CsSbF6 (space group R-3); LDA; electron effective mass m*: 0.77 m_0
GaInPAs (space group R3m); PBE; heat of formation: -0.3 eV/atom
In2MgSiO6 (space group P-6m2); PBE+D3(BJ); V/N: 12 A^3/atom
YAuTe2 (space group P3m1); PET-OMat-S (machine-learned potential) (remark: doubtful: it relaxed to a cell whose proportions differ from the given one's by over 8%); lowest zone-centre optic mode frequency (negative when imaginary): 47.48 cm⁻¹
Al2GaN3 (space group Cm), ordered Cm structure with 39% unlike-atom pairs; LAK (remark: doubtful: it includes the strain energy of another functional's geometry); heat of formation: -1.3 eV/atom
Ga3N2Sb (space group P3m1), +2.25% equibiaxial strain in (0001); r2SCAN+rVV10 (remark: doubtful: the k-mesh, or the interpolation on it, may be too coarse); DOS near EF (about ±0.2 eV): 0.175 states/eV per atom
TiSrO3 (space group P4mm), (001)-plane biaxial strain: +1.6%, cell clamped out of plane; rigid-ion Morse (force field) (remark: doubtful); lowest zone-centre optic mode frequency (negative when imaginary): 156.1 cm⁻¹
Hf2SnBaO6 (space group Pmm2), (001)-plane biaxial strain: +1.6%, cell clamped out of plane; r²SCAN; electron effective mass m*: 0.96 m_0
Mo2Rh (space group Fm-3m); SevenNet-l3i5 (machine-learned potential); V/N: 18 A^3/atom
SnGeN2 (space group Ima2), (001)-plane biaxial strain: -2.25%, cell clamped out of plane; LDA; electron effective mass m*: 0.26 m_0
PtZrGe (space group P4_2/mmc); vdW-DF (remark: doubtful: it includes the strain energy of another functional's geometry); energy relative to the ordered F-43m structure: 385.1 meV per atom
Nb2LiNaO6 (space group R3), +3.6% equibiaxial strain in (0001); rev-vdW-DF2 (remark: doubtful); hole effective mass mh* harmonically averaged over directions: 2.977 m_0
Al2YLaO6 (space group R32), +2.4% strain applied along the [11-20] axis; r²SCAN (remark: without LO-TO splitting); highest Γ-point phonon frequency: 753 cm⁻¹
TiO2 (space group C2221); SevenNet-0 (machine-learned potential); heat of formation: -3.0 eV/atom; vs measured: TiO2 (P42/mnm): formation enthalpy = -943.9 kJ/mol, or -3.261 eV/atom (298 K, CODATA review of thermochemical data)
rutile SnO2, uniaxial [001] strain of +3%, laterally clamped; PBE; strain energy Es: 12.34 meV per atom; uniaxial stress (+ tensile, − compressive): 10.50 GPa
Zr3Si5C8 (space group P-4); LDA; heat of formation: 0.0 eV/atom
LiNa3I4 (space group P-43m); PBEsol; electron effective mass m*: 0.35 m_0
Ge3C (space group Cm); PBE (remark: without LO-TO splitting); highest Γ-point phonon frequency: 841 cm⁻¹
Sb2Sn2O7 (space group Fd-3m); RPBE; electron effective mass m*: 0.40 m_0
Cd5S4Se (space group R3m); MACE-MPA-0 (machine-learned potential); heat of formation: -0.6 eV/atom
anti-NiAs-type NbN, -1% equibiaxial strain in (0001); PBEsol; V/N: 10 A^3/atom; vs measured: unstrained NbN (P63/mmc): volume = 10.55 Å³/atom (diffraction)
LaFe4Sb12 (space group Im-3), +2.25% biaxial strain in the (111) plane, other dimensions held; MACE-MPA-0 (machine-learned potential); strain energy Es: 14.79 meV per atom; average in-plane normal stress (+ tensile, − compressive): 4.309 GPa
ScSr2SbO6 (space group I4/m), in the Sr2GaSbO6 lattice; PBE (remark: doubtful); hole effective mass mh* harmonically averaged over directions: 2.041 m_0
LaTiTaO6 (space group Pna21), -2.25% biaxial strain in the (001) plane; PBE (remark: doubtful); hole effective mass mh* harmonically averaged over directions: 2.027 m_0; strain energy Es: 13.39 meV per atom
Hf2NbVN4 (space group C2/m); PBEsol; V/N: 11 A^3/atom
GaRhZr2 (space group Pmmm); PET-OMat-S (machine-learned potential) (remark: doubtful: it relaxed to a cell whose proportions differ from the given one's by over 8%); GH: 20.23 GPa; VRH-averaged elastic modulus E: 57.57 GPa; Poisson's ratio from the Hill-averaged bulk and shear moduli: 0.423; longitudinal wave speed cL in a polycrystal: 4.348 km s⁻¹; transverse sound velocity vt of the polycrystalline aggregate: 1.588 km s⁻¹; Debye temperature derived from elastic moduli: 203.5 K
HfSnTe2Se2 (space group C2), +1.5% uniaxial strain along [100]; r²SCAN (remark: doubtful); hole effective mass mh* harmonically averaged over directions: 0.719 m_0
VTaS8 (space group P422), in the TaNbS8 lattice; PBEsol (remark: doubtful); total magnetic moment per atom: 0.0 μB per atom
GaIn5N6 (space group P3m1); B3LYP; calculated band gap: 1.1 eV
PdPtRb4 (space group R-3m); PET-OMat-S (machine-learned potential); lowest zone-centre optic mode frequency (negative when imaginary): 29.23 cm⁻¹
TiLa2MgO6 (space group P2_1/c), at 3 GPa; PBE; V/N: 12 A^3/atom; vs measured: TiLa2MgO6 (P21/c) at ambient pressure: volume = 12.10 Å³/atom (diffraction)
Co4NbTa (space group R-3m), +3% equibiaxial strain in (0001); PBEsol; DOS near EF (about ±0.4 eV): 1.531 states/eV per atom; spin polarization P close to the Fermi level: -10.17 %; maximum local spin moment: 0.544 μB; average in-plane normal stress (+ tensile, − compressive): 13.00 GPa